DFT results

Calculations on Na4CrO4 in P-1 with r2SCAN+U yield a field gradient Vzz (Cr) of -1.00 ×10²¹ V/m², a field gradient's asymmetry (Cr) of 0.93, a quadrupole coupling size (Cr) of 3.62 MHz and a highest NQR line (Cr) of 2.05 MHz.
In experiments on SiO2 (P41212), the field gradient asymmetry is 0.125 (for O) and the quadrupole coupling is 5.3 MHz (for O, for ¹⁷O). With r2SCAN, we obtain for low cristobalite (SiO2) a field gradient Vzz (Si) of -0.35 ×10²¹ V/m², a field gradient's asymmetry (Si) of 0.97, a field gradient Vzz (O) of 9.15 ×10²¹ V/m², a field gradient's asymmetry (O) of 0.16, a quadrupole coupling size (O) of 5.66 MHz and a highest NQR line (O) of 1.69 MHz.
With r2SCAN, we obtain for Sc4C2SbSe in P-6m2 a field gradient Vzz (Se) of 6.44 ×10²¹ V/m² and a field gradient's asymmetry (Se) of 0.00.
With r2SCAN+rVV10, we obtain for CaBaCs2Br6 in Pmmn, No. 59 a field gradient Vzz (Cs) of 1.99 ×10²¹ V/m², a field gradient's asymmetry (Cs) of 0.95, a quadrupole coupling size (Cs) of 0.165 MHz, a highest NQR line (Cs) of 0.032 MHz, a field gradient Vzz (Ba) of -3.39 ×10²¹ V/m² and a field gradient's asymmetry (Ba) of 0.75.